Q: What does revPBE give for cubic ordered Mg0.75Zn0.25O (Pm-3m, #221) (remark: doubtful: it includes the strain energy of another functional's geometry)?
A: The energy difference ΔE with respect to the R-3m phase is -3.71 meV per atom.

Task: estimate the PBEsol result for cubic BTO (Pm-3m, #221).
Answer: cell volume per atom 12.5 Å³/atom
In the lab, BaTiO3 (Pm-3m) shows a volume of 12.87 Å³/atom (diffraction).

Task: estimate the LDA result for AlB2P3 (Fmm2).
Answer: cell volume per atom 18.2 Å³/atom

Q: What does SevenNet-l3i5+D3(BJ) (machine-learned potential) give for monoclinic SnC3O8 (C2, #5)?
A: The formation energy from the elements is -1.03 eV per atom.

Task: estimate the PBE result for Hf3V2CN4 (R3m).
Answer: ρ 10.84 g/cm3, mean NN distance 2.183 Å, length of lattice vector a 3.174 Å, cell parameter along the c axis 37.18 Å and ⟨dNN⟩ (V site, 6-fold coordination) 2.154 Å

Q: What does EAM (force field) give for orthorhombic Pt6Co5Fe (Cmmm, #65) (biaxial ε∥ = +1.5%, (001) plane)?
A: The strain energy Es is 5.555 meV per atom and the average in-plane stress (tensile positive) is 4.644 GPa.

Q: What does PET-OMat-S (machine-learned potential) give for alpha-cesium tin iodide (Pm-3m, #221)?
A: The cell volume per atom is 50.0 Å³/atom.
As measured, CsSnI3 (Pnma) has a volume of 43.59 Å³/atom (300 K, diffraction).

Q: What does PBEsol give for rhombohedral SnPbSSe (R3m, #160) (biaxial ε∥ = -2%, (0001) plane)?
A: The length of lattice vector a is 4.098 Å, the cell parameter along the c axis is 20.94 Å, the ρ is 7.147 g/cm3, the mean NN distance is 2.902 Å, the distance from lead to the closest atom in its first coordination shell is 2.940 Å and the largest Pb–ligand distance in the first coordination shell is 3.016 Å.

Q: What does PBEsol give for an atomically thin sheet of ordered SnSe0.5Te1.5 (same cell size and shape as W2SeTe3) (remark: doubtful)?
A: The work function is 5.05 eV.

Q: What does MACE-MPA-0 (machine-learned potential) give for Ga3Sn (Cm)?
A: The frequency of the lowest Γ-point optical mode (negative values denote imaginary frequencies) is 45.00 cm^-1.

Task: estimate the PBE+D3(BJ) result for hexagonal AlB3N4 (P-6m2, #187) (at 4 gigapascals).
Answer: length of lattice vector a 2.694 Å, cell parameter along the c axis 11.92 Å, ρ 2.559 g/cm3, mean NN distance 1.555 Å, distance from nitrogen to the closest atom in its first coordination shell 1.555 Å and largest N–ligand distance in the first coordination shell 1.555 Å

Q: What does HSE06@PBE give for InBN2 (P3m1)?
A: The computed smallest direct gap is 1.908 eV.

Task: estimate the PBE+U result for rhombohedral Ir2MnCa7O12 (R32, #155).
Answer: maximum site-projected spin moment 4.550 μB

Task: estimate the PBE result for monoclinic TaW3 (P2/m, #10).
Answer: ρ 18.39 g/cm3, mean NN distance 2.771 Å, length of lattice vector a 2.785 Å, b lattice parameter 4.536 Å, cell parameter along the c axis 5.317 Å and lattice parameter β (conventional cell) 100.1 degrees

Q: What does HSE06 give for tetragonal chromium phosphide (I4/mmm, #139)?
A: The computed bandgap energy is 0.00 eV.

Task: estimate the GFN1-xTB (tight binding) result for MoSSe (P-6m2) (+1.6% biaxial strain in the (0001) plane) (remark: doubtful: it relaxed to a cell whose proportions differ from the given one's by over 8%).
Answer: computed bandgap energy 0.33 eV
In experiments on MoSSe (P3m1), the band gap is 1.96 eV (film, 1 layer, 13 K, scanning tunnelling spectroscopy).

Q: What does PW91 give for NiMo (Pm-3m) (on the lattice of NiFe)?
A: The net spin moment is 0.00 μ_B/atom.

Task: estimate the PBE result for trigonal Fe4CrW (P-3m1, #164).
Answer: net spin moment 0.39 μ_B/atom

Task: estimate the r2SCAN result for cubic sodium orthoantimonate (I-43m, #217).
Answer: harmonic average of the effective mass of holes over crystal directions 2.232 m0

Q: What does WC give for orthorhombic Hf3CN2 (Cmmm, #65)?
A: The D(E) averaged from about 0.4 eV below to about 0.4 eV above EF is 0.245 states/eV per atom.

Task: estimate the GFN1-xTB (tight binding) result for orthorhombic B5P2As2Sb (Imm2, #44).
Answer: polycrystalline shear modulus in the Voigt-Reuss-Hill approximation 117.4 GPa, isotropic Young's modulus in the Voigt–Reuss–Hill (VRH) scheme 279.9 GPa, Hill-averaged Poisson ratio 0.192, Vickers hardness (empirical model) 17.72 GPa, aggregate compressional wave velocity VP 7.962 km/s and isotropic aggregate VS 4.914 km/s

Task: estimate the HSE06 result for tetragonal ordered Li0.8Na0.2F (I4/mmm, #139) (same cell size and shape as Li4AgF5).
Answer: computed smallest direct gap 9.092 eV

Q: What does WC give for an atomically thin sheet of tantalum disulfide?
A: The D(E) averaged from about 0.2 eV below to about 0.2 eV above EF is 0.757 states/eV per atom.

Task: estimate the PBE result for hexagonal ordered Si0.5Ge0.5 (P6_3/mmc, #194).
Answer: cell volume per atom 18.3 Å³/atom